Au2Se4SiSr (space group #23), (100) slab, film thickness 13.1 Å / r²SCAN+D4 / ionization potential: 5.64 eV
LuScS2Br2, neutral Lu-on-Sc antisite in a sheet, 36-atom cell / HISS / ionization potential: 7.87 eV
KO2Sc (space group #194), (11-20) slab, film thickness 6.4 Å / r²SCAN / ionization potential: 3.83 eV
ClIPb (space group #156), two-dimensional (2D) nanosheet, 3-layer slab / HSE12 (remark: doubtful) / ionization potential: 7.22 eV
Cl5Cs2MoO (space group #107), (100) slab, film thickness 3.6 Å / HSE / ionization potential: 6.60 eV
Mg3SSe2 (space group Immm), (100) surface, 9.5 Å film / HSEsol / ionization potential: 5.47 eV
GaInS2 (space group #8), two-dimensional (2D) nanosheet, 2-layer slab / rev-vdW-DF2 (remark: doubtful) / ionization potential: 5.80 eV
Cu2SiTe3 (space group #44), (100) slab, film thickness 4.2 Å / vdW-DF3-opt1 / ionization potential: 4.77 eV
As2Sr3 (space group #71), (010) slab, film thickness 11.9 Å / HSE / ionization potential: 3.34 eV
O6Pd2Zr (space group #162), (11-20) slab, film thickness 5.1 Å / AM05 / ionization potential: 6.58 eV
Cd2HgSSe2 (space group #156), (11-20) slab, film thickness 6.4 Å / GGA-PBEsol / ionization potential: 5.57 eV
CLaO (space group #12), (010) slab, film thickness 4.0 Å / HSE06+D3(BJ) / ionization potential: 5.79 eV
Cs2AgFeCl6 (space group Fm-3m), (110) surface, 7.1 Å film / HSE (remark: not the ground state) / ionization potential: 7.15 eV
Ga4S2SeTe (space group #6), two-dimensional (2D) nanosheet, 2-layer slab / rVV10 (remark: doubtful) / ionization potential: 5.29 eV
Te2As2S (space group R-3m), sheet, 2 layers / r²SCAN+D3(BJ) / ionization potential: 4.94 eV
BrILi2 (space group #122), (110) slab, film thickness 10.7 Å / HSE / ionization potential: 7.35 eV
ilmenite-type ZnGeO3 (space group R-3), (10-11) surface, 4.1 Å film / HSEsol / ionization potential: 7.47 eV
InO4Ta (space group #65), (100) slab, film thickness 10.1 Å / HISS / ionization potential: 7.87 eV
KHS (space group R3m), (11-20) surface, 7.4 Å film / r²SCAN / ionization potential: 4.95 eV
CaO2Zn (space group #62), (001) slab, film thickness 16.0 Å / GGA-PBEsol / ionization potential: 6.07 eV
S2SeTeW2 (space group #8), two-dimensional (2D) nanosheet, 1L / rev-vdW-DF2 (remark: doubtful) / ionization potential: 5.64 eV
orthorhombic BeSiN2 (space group Pna21), (100) surface, 10.0 Å film / HSE / ionization potential: 6.50 eV
BrHHfS (space group #160), two-dimensional (2D) nanosheet, 1L / HSE06+D3 (remark: doubtful) / ionization potential: 7.21 eV
Ca2Cl2Te (space group #164), (11-20) slab, film thickness 9.0 Å / r²SCAN / ionization potential: 4.94 eV
PbCd4Te5 (space group Imm2), (100) surface, 6.9 Å film / DFT-LDA / ionization potential: 5.21 eV
Mg2SSe4Zn3 (space group #8), (010) slab, film thickness 8.1 Å / r²SCAN / ionization potential: 6.26 eV
AgNO3 (space group #18), (001) slab, film thickness 15.3 Å / HSE / ionization potential: 7.66 eV
Cu2SnS3 (space group Cmc21), (110) surface, 11.4 Å film / DFT-LDA / ionization potential: 5.31 eV [experimental value: Cu2SnS3 (Cc): ionisation energy = 5.18 eV (powder, photoemission yield spectroscopy)]
F4KMn (space group #14), (010) slab, film thickness 11.5 Å / HSE / ionization potential: 7.44 eV
Rb2S4ScY (space group #164), (11-20) slab, film thickness 7.8 Å / GGA-PBEsol / ionization potential: 4.46 eV
CsRbAu2 (space group Amm2), (110) surface, 12.1 Å film / HSE / ionization potential: 3.00 eV
AgLiO4S (space group #82), (100) slab, film thickness 7.6 Å / WC / ionization potential: 6.51 eV